According to DFT (r2SCAN), Pd3Al (I4/mmm) has a ρ of 9.844 g cm⁻³, a mean distance to the closest neighbouring atom of 2.705 Å, an a-axis lattice constant of 4.009 Å, a unit cell dimension c of 7.268 Å and a minimum nearest-neighbour distance for Pd of 2.705 Å.

At the DFT (r2SCAN) level, YTi2Al4 (I4/mmm) shows an average DOS within approximately ±0.2 eV of the Fermi level of 0.892 states/eV per atom.

According to DFT-PBEsol, In4Al2P3As3 (P3m1) has a ΔHf of -0.28 eV per atom.

According to DFT (r2SCAN), TaAlSi (P2_1/m) (+1.5% biaxial strain in the (010) plane) has a calculated VBM–CBM gap of 0.00 eV.

At the DFT-PBEsol level, Cu2HgSiSeS2Te (Cm) shows a ΔHf of -0.29 eV per atom.

According to WC, V6MoFe (P4/mmm) (+2.4% biaxial strain in the (001) plane) has an average DOS within approximately ±0.2 eV of the Fermi level of 1.049 states/eV per atom.

At the DFT (r2SCAN) level, hexagonal close-packed ruthenium shows an average DOS within approximately ±0.2 eV of the Fermi level of 0.762 states/eV per atom and a Fermi-surface average of vF of 7.166 10⁵ m/s.

At the PET-OMat-S (machine-learned potential) level, AuAgZn2In2 (P3m1) shows a wavenumber of the lowest-lying optical phonon at the Brillouin zone centre (negative if imaginary) of 43.78 1/cm.

Measurements on unstrained GaSe (P63/mmc) find a smallest direct gap of 1.97 eV (powder, diffuse reflectance). At the rev-vdW-DF2 level, beta-gallium selenide (P6_3/mmc) (-2% uniaxial strain along [11-20]) shows a calculated smallest direct gap of 0.875 eV.

As measured, unstrained Bi2SeO5 (Aem2) has a volume of 15.91 Å³/atom (293 K, diffraction). According to rVV10, α-Bi2SeO5 (+4.5% biaxial strain in the (010) plane) has an average volume per atom of 17.4 Å³/atom.

According to hybrid DFT (HSE06), stannite-type Cu2HgSiTe4 (-1% uniaxial strain along [100]) has an average volume per atom of 28.1 Å³/atom.

At the DFT (r2SCAN) level, YCo2B2 (I4/mmm) (on the lattice of YCo2P2) shows an average DOS within approximately ±0.2 eV of the Fermi level of 0.692 states/eV per atom.

At the SCAN level, NiPtCuAl5 (P4mm) (remark: doubtful: it includes the strain energy of another functional's geometry) shows a ΔHf of -0.57 eV per atom.

According to DFT (LDA), ZrAuAl (Imma) (remark: doubtful: it includes the strain energy of another functional's geometry) has a ΔHf of -0.63 eV per atom.

According to DFT-PBEsol, quaternary Heusler CrFeCoGe (-0.8% biaxial strain in the (001) plane) has an average volume per atom of 11.2 Å³/atom.

According to DFT-PBEsol, Cd5S2Se2Te (C2/m) has a ΔHf of -0.45 eV per atom.

At the DFT-PBEsol level, Cu4Co3IrTe8 (R-3m) shows a second-order elastic constant C33 of 220.0 GPa, a second-order elastic constant C44 of 5.40 GPa and a Voigt-Reuss-Hill Poisson ratio ν_VRH of 0.395.

According to DFT (r2SCAN), Cs3MoO3Cl3 (R3) (remark: doubtful) has a directional harmonic mean hole mass ⟨1/mh*⟩⁻¹ of 3.401 mₑ.

At the DFT-PBEsol level, Fe7InN2 (P4/mmm) shows an average volume per atom of 10.8 Å³/atom.

According to hybrid DFT (HSE06), CsKI2O6 (Pm) (-0.75% biaxial strain in the (001) plane) has a maximum first-shell K–neighbour separation r_max of 3.763 Å and a perpendicular strain ε⊥ along the (001) normal of 0.631 %.

According to SevenNet-l3i5 (machine-learned potential), Ca2TeSO8 (P-4m2) has an average volume per atom of 29.4 Å³/atom.

In the lab, unstrained PbS0.5Se0.5 (alloy, Fm-3m) shows a band gap of 0.33 eV (300 K). At the CAM-B3LYP level, Pb2SeS (P4/mmm) (+3% shear strain between [001] and [110]) shows a calculated VBM–CBM gap of 3.07 eV.

As measured, Pd2Al (Pnma) has a density of 9.339 g/cm³ (X-ray). At the DFT (r2SCAN) level, Pd2Al (C2/m) shows a ρ of 9.195 g cm⁻³, a mean distance to the closest neighbouring atom of 2.586 Å, an a-axis lattice constant of 8.233 Å, a unit cell dimension b of 3.928 Å, a unit cell dimension c of 5.446 Å and a β (conventional cell) of 100.3 degrees.

At the DFT (r2SCAN) level, AgCo4 (I4/m) shows a magnetization M of 1.46 μ_B/atom.